DFT results

PET-MAD-S 1.6 (machine-learned potential) gives orthorhombic Ti₂ZrBa₃O₉ (Cmm2) a mean atomic volume of 13.6 Å³ per atom. PET-OMat-S (machine-learned potential) predicts that Mg2Zn2S3Se (P3m1) has a mean atomic volume of 22.5 Å³ per atom. LDA+U gives CoO (I-4m2) (+2.4% shear strain between [110] and [001]) a net magnetic moment μ of 0.00 Bohr magnetons per atom. WC predicts that baddeleyite titanium(IV) oxide (+1% isotropic strain within the (100) plane) (remark: doubtful: it includes the strain energy of another functional's geometry) has an E_strain of 2.004 meV atom⁻¹. DFT-PBEsol predicts that LaPt2GeSi (Pmm2) (+4.5% biaxial strain in the (100) plane) has a mean atomic volume of 19.3 Å³ per atom. DFT-PBEsol gives orthorhombic HInO₂ (Pmn2₁) a mean atomic volume of 9.9 Å³ per atom. In experiments on it, the volume is 9.80 Å³/atom (diffraction). DFT-PBE predicts that trigonal ReMoW₂S₈ (P3m1) (+2.4% strain applied along the [112̄0] axis) has an electronic DOS in a window of about ±0.4 eV centered on the Fermi energy of 0.255 states/eV per atom. PET-MAD-S 1.6 (machine-learned potential) predicts that cubic Ge₅SiN₈ (F4̄3m) (remark: without LO-TO splitting) has a top zone-centre optical mode of 879 1/cm. DFT (LDA) predicts that orthorhombic NiCo₅Fe₆ (Pmmm) (+1.6% strain applied along the [010] axis) has an electronic DOS in a window of about ±0.4 eV centered on the Fermi energy of 1.045 states/eV per atom, a spin polarisation of the electronic states near the Fermi level of -63.91 % and a maximum atom-resolved spin moment of 2.686 μB. DFT-PBE predicts that BaCaHfTiO6 (F-43m) has a computed direct band gap of 2.431 eV. DFT (LDA) predicts that Rb2Te (P63/mmc) (at 4.5 GPa) has a volume strain εV of -15.57 %. DFT (LDA) gives orthorhombic CoRu₃ (Imm2) (-1.5% strain applied along the [010] axis) an electronic DOS in a window of about ±0.2 eV centered on the Fermi energy of 1.099 states/eV per atom, a Fermi-surface average of vF of 3.741 10⁵ m/s, a spin polarisation of the electronic states near the Fermi level of 4.88 % and a maximum atom-resolved spin moment of 0.271 μB. DFT-PBEsol predicts that cubic HgAgH₃ (Pm3̄m) has a computed bandgap energy of 0.00 eV. PBE+U predicts that cubic lead hafnium oxide has a computed direct band gap of 2.466 eV. As measured, PbHfO3 (perovskite, Pbam) has a band gap of 3.4 eV (optical measurement). rev-vdW-DF2 predicts that rhombohedral Nb₂Si₄C₅ (R3̄m) (remark: doubtful: it includes the strain energy of another functional's geometry) has a ΔHf of -0.06 eV atom⁻¹. PET-OMAD-S (machine-learned potential) predicts that trigonal ZrW₂N₃ (P3m1) has a mean atomic volume of 12.6 Å³ per atom. DFT (r2SCAN) gives KCaI3 (P4/mbm) a mean atomic volume of 43.9 Å³ per atom. r²SCAN+D3(BJ)-ATM predicts that monoclinic AsTaBr₈ (P2/m) has a mean atomic volume of 30.1 Å³ per atom. DFT-PBEsol predicts that MgCdZnO3 (Cm) (Cm order with 50% unlike pairs) has a mean atomic volume of 13.3 Å³ per atom. DFT-PBEsol gives B1 lead monotelluride a mean atomic volume of 33.4 Å³ per atom. Experimentally, it has a volume of 33.60 Å³/atom (diffraction). DFT (LDA) gives CoNiCu (P3m1) (remark: doubtful: it includes the strain energy of another functional's geometry) a ΔHf of 0.11 eV atom⁻¹. GW (G0W0@PBEsol) predicts that rock-salt magnesium monoxide has a computed direct band gap of 7.242 eV. Experiment gives it a band gap of 7.8 eV. DFT-PBE predicts that rhombohedral TiZrMg₂S₆ (R3) (-3% strain along the [112̄0] axis, no transverse cell relaxation) has an E_strain of 7.145 meV atom⁻¹ and a tension-positive uniaxial stress of -3.815 GPa. DFT-PBEsol gives Sn2GeSiO8 (P2/m) a mean atomic volume of 10.4 Å³ per atom.